Calculated properties

Compound	Symmetry	System	Theory	Remark	Result	measured
Pb3O4	P4_2/mbc, No. 135	silver dopant on a lead site (Ag(Pb)) (3-fold site), sublattice concentration 1/12	HSE06	-	calculated largest Eg near the Fermi energy 1.462 eV; calculated energy gap between occupied and unoccupied states 1.462 eV; cell spin magnetic moment 1 μB; largest local spin magnetic moment μ_spin 0.464 μB	undoped Pb3O4 (P42/mbc): band gap = 2.1 eV (diffuse reflectance spectroscopy)
ilmenite-type MgGeO3	-	-	WC	-	calculated largest Eg near the Fermi energy 4.051 eV; calculated energy gap between occupied and unoccupied states 4.051 eV	MgGeO3 (Pbca): optical gap = 5.68 eV (polycrystal, 295 K, diffuse reflectance)
POF	P21	-	HSE06+D3(BJ)	-	calculated largest Eg near the Fermi energy 5.320 eV; calculated energy gap between occupied and unoccupied states 5.320 eV	-
WMo3S3Se5	Pm, No. 6	phosphorus dopant on a sulfur site (P(S)) (site 1 of 3), sublattice concentration 1/6	GFN1-xTB (tight binding)	doubtful: it relaxed to a cell whose proportions differ from the given one's by over 8%	calculated largest Eg near the Fermi energy 0.711 eV; calculated energy gap between occupied and unoccupied states 0.000 eV	-
M-type LuTaO4	-	iridium dopant on a lutetium site (Ir(Lu)), sublattice concentration 1/4	r2SCAN	-	calculated largest Eg near the Fermi energy 2.065 eV; calculated energy gap between occupied and unoccupied states 2.065 eV	-
enargite-type Cu3PSe4	-	substitutional B on the Cu site (site 2 of 2), B doping level: 8.33%	r²SCAN0	doubtful	calculated largest Eg near the Fermi energy 0.902 eV; calculated energy gap between occupied and unoccupied states 0.902 eV	undoped Cu3PSe4 (Pmn21): band gap = 1.35 eV (optical band gap)
InGa7P8	Amm2, No. 38	-	CAM-B3LYP	-	calculated largest Eg near the Fermi energy 4.911 eV; calculated energy gap between occupied and unoccupied states 4.911 eV	-
Cu2ZnSiSe4	Pmn2_1, No. 31	nickel dopant on a silicon site (Ni(Si)), sublattice concentration 1/4	PBEsol	doubtful: the moment doesn't fit the electron count, so bands are partly filled on this k-mesh	calculated largest Eg near the Fermi energy 0.245 eV; calculated energy gap between occupied and unoccupied states 0.000 eV	Cu2ZnSiSe4 (Pmn21): band gap = 2.35 eV (roughly, a direct gap, at room temperature, by electrolyte electroreflectance, on a single crystal)